DFT results

Calculations on Cd<sub>3</sub>O<sub>8</sub>Sn<sub>3</sub>Zn<sub>2</sub> (space group C2, No. 5) with SevenNet-0+D3(BJ) (machine-learned potential) (remark: without LO-TO splitting) yield an ω<sub>max</sub>(Γ) of 500 1/cm.
Calculations on Mg3Hg (space group Pm-3m) with DFT (PBEsol) yield an atomic volume of 20.6 Å3/atom. Measurements on Mg3Hg (R32) find a volume of 21.68 Å³/atom (diffraction).
Calculations on rock-salt PbSe (space group Fm-3m) with rev-vdW-DF2 yield an atomic volume of 29.4 Å3/atom. As measured, it has a volume of 28.45 Å³/atom (120 K, diffraction).
With LAK, we obtain for rocksalt lanthanum arsenide an atomic volume of 30.9 Å3/atom. Experimentally, it has a volume of 29.09 Å³/atom (diffraction).
Calculations on ZrSi3O8 (space group C2/m) with DFT-LDA yield a conduction-band effective mass of 1.19 m_e.
Calculations on CuInO<sub>4</sub>Sc<sub>2</sub> (space group P-6m2, No. 187) (with the lattice vectors of InCuGa<sub>2</sub>O<sub>4</sub>) with MACE-MPA-0 (machine-learned potential) yield a Voigt–Reuss–Hill shear modulus of 67.57 GPa, an E<sub>VRH</sub> of 182.7 GPa, a c<sub>11</sub> of 303.4 GPa, a c<sub>12</sub> of 138.0 GPa, a c<sub>13</sub> of 124.1 GPa and a c<sub>33</sub> of 512.1 GPa.
Calculations on La<sub>4</sub>MgO<sub>12</sub>V<sub>3</sub> (space group P-1, No. 2) with r2SCAN meta-GGA yield a magnetic moment of 0.15 Bohr magnetons per atom.
With PET-MAD-S 1.6 (machine-learned potential), we obtain for AlB<sub>2</sub>GaN<sub>4</sub> (space group Cm, No. 8) (Cm atomic arrangement with 46% mixed pairs) a total energy with respect to the Cm configuration with 54% unlike-atom pairs of 46.30 meV per atom.
With DFT (PBEsol), we obtain for LaB<sub>6</sub> (lanthanum hexaboride) (space group Pm-3m, No. 221) (under 6 GPa pressure) a D(E) averaged from about 0.2 eV below to about 0.2 eV above E<sub>F</sub> of 0.122 states/eV per atom.
Calculations on C<sub>2</sub>SiTi (space group P3m1, No. 156) with PET-MAD-S 1.6 (machine-learned potential) yield a min. optical phonon freq. at Γ (imag. as negative) of 120.1 1/cm.
Calculations on 27R-silicon carbide ((0001) biaxial strain, ε = +2%) with DFT-LDA yield a theoretical smallest valence-to-conduction band gap at the same k-point of 3.151 eV. Experimentally, unstrained SiC (cubic, F-43m) has a smallest direct gap of 6.0 eV (300 K).
With DFT (PBEsol), we obtain for LaMn<sub>2</sub>NaO<sub>6</sub> (space group P4/mmm, No. 123) (remark: not the ground state) a heat of formation of -2.26 eV atom⁻¹.
With DFT (PBE), we obtain for AlMo<sub>2</sub> (space group Fm-3m, No. 225) a D(E) averaged from about 0.2 eV below to about 0.2 eV above E<sub>F</sub> of 1.289 states/eV per atom and a mean carrier speed at the Fermi energy of 3.293 10⁵ m/s.
With DFT-LDA, we obtain for Ga3AlAs4 (space group Cm) (-1.5% biaxial strain in the (010) plane) an E(ε) − E(0) of 5.060 meV per atom and an average in-plane stress (σ<sub>xx</sub> + σ<sub>yy</sub>)/2 (tensile > 0) of -2.406 GPa.
Calculations on HfO<sub>9</sub>Sr<sub>3</sub>Ti<sub>2</sub> (space group P4/mmm, No. 123) ((001) biaxial strain, ε = +2%) with HSEsol yield a theoretical smallest valence-to-conduction band gap at the same k-point of 3.455 eV.
Calculations on AlB3N4 (space group Pmm2) (at 1 GPa) with PBE+D3(BJ) yield a theoretical E<sub>gap</sub> of 2.16 eV.